compound  space group  system  functional  remark  calculated direct gap Eg,dir [eV]  experiment
LuGaO3  P63/mmc  -1.6% biaxial strain in the (11-20) plane  DFT-PBE  doubtful  2.917  -
InGaPAs  Pmm2  +2.4% uniaxial strain along [010]  DFT (LDA)  -  0.193  -
ordered W0.25Mo0.75Te2  Imm2  +2% biaxial strain in the (010) plane  rev-vdW-DF2  -  0.834  -
ordered Mg0.5Zn0.5Se0.25Te0.75  Pm  +3% biaxial strain in the (001) plane  DFT (LDA)  -  0.527  -
MgPb4Se3Te2  Cm  -  HSE06@PBE  -  1.336  -
ordered In0.5Sc0.5N  P3m1  -  DFT-PBE  -  1.522  -
ordered Al0.5Ga0.5N  P3m1  -  AM05  -  2.718  -
ordered Ca0.5Sr0.5TiO3  Amm2  -3% biaxial strain in the (001) plane, other dimensions held  PBE0  -  4.670  -
As3N5  Imm2  -1.2% biaxial strain in the (100) plane  PBEsol+D3(BJ)  -  1.546  -
ScGaAs2O8  P-4  on the lattice of ScGaP2O8  DFT-r2SCAN  -  4.920  -
wurtzite CdS  P63mc  +1% uniaxial strain along [11-20]  HSE06@PBE  -  2.103  unstrained CdS (P63mc): band gap 2.4 eV (bulk)
spinel Si3N4  -  -  PBE+D3(BJ)  -  3.346  band gap 5.05 eV